Simulation summary

According to hybrid DFT (HSE06), BaSrHfZrO$_{6}$ in P4$_{2}$/m, No. 84 has a theoretical band gap of 5.20 eV.

At the DFT (PBEsol) level, CoP in P-6m2 shows a density of states within about 0.2 eV of the Fermi level of 0.743 states/eV per atom, a mean Fermi velocity of 3.861 10⁵ m/s and an energy relative to the Pnma structure of 268.9 meV/atom.

As measured, MgS (Fm-3m) has a highest zone-centre phonon of 240 cm⁻¹ (infrared spectroscopy). According to AM05, rock-salt MgS (remark: without LO-TO splitting) has a top optical phonon of 241 cm-1.

At the LDA (VWN) level, InAl$_{2}$As$_{3}$ in P3m1, No. 156 ((0001) plane strained biaxially by -3%) shows a theoretical band gap of 0.61 eV.

At the DFT (PBEsol) level, La$_{2}$FeAlO$_{6}$ in P4/mmm, No. 123 (remark: doubtful) shows a largest spin moment on one atom of 2.365 μB.

At the DFT (PBEsol) level, ordered Si$_{0.5}$Ge$_{0.5}$ in P2$_{1}$/m, No. 11 shows a lowest optical phonon at the zone centre (negative if imaginary) of 78.08 cm⁻¹.

At the DFT (PBE) level, Ni2InBi in Pmn21 (+4.5% biaxial strain in the (010) plane, other dimensions held) shows a density of states within about 0.2 eV of the Fermi level of 0.729 states/eV per atom, an energy relative to the unstrained cell of 39.69 meV/atom and a mean in-plane stress, positive in tension of 7.108 GPa.

At the MACE-MPA-0 (machine-learned potential) level, TaNb3AsP3 in Pmm2 (-0.75% uniaxial strain along [100]) shows a volume of 16.0 Å³/atom.

According to DFT (PBEsol), ordered Sn$_{0.5}$Si$_{0.5}$C in Pmm2, No. 25 has an energy of formation of 0.70 eV/atom.

At the DFT (PBE) level, VFeNi$_{6}$ in Fm$\bar{3}$m, No. 225 shows a net moment of 0.63 μB/atom.

At the DFT (PBEsol) level, ordered In$_{0.875}$Ga$_{0.125}$As in Pmm2, No. 25 shows a lattice constant a of 4.269 Å, a lattice constant b of 8.554 Å, a lattice constant c of 12.06 Å, a density of 5.551 g/cm³ and a mean distance to the nearest neighbour of 2.590 Å.

According to rev-vdW-DF2, NbWTe4 in P-6m2, no. 187 (uniaxial strain ∥ [11-20]: -1%) has a density of states within about 0.2 eV of the Fermi level of 0.608 states/eV per atom, an energy relative to the unstrained cell of 0.924 meV/atom and a uniaxial stress, positive in tension of -0.981 GPa.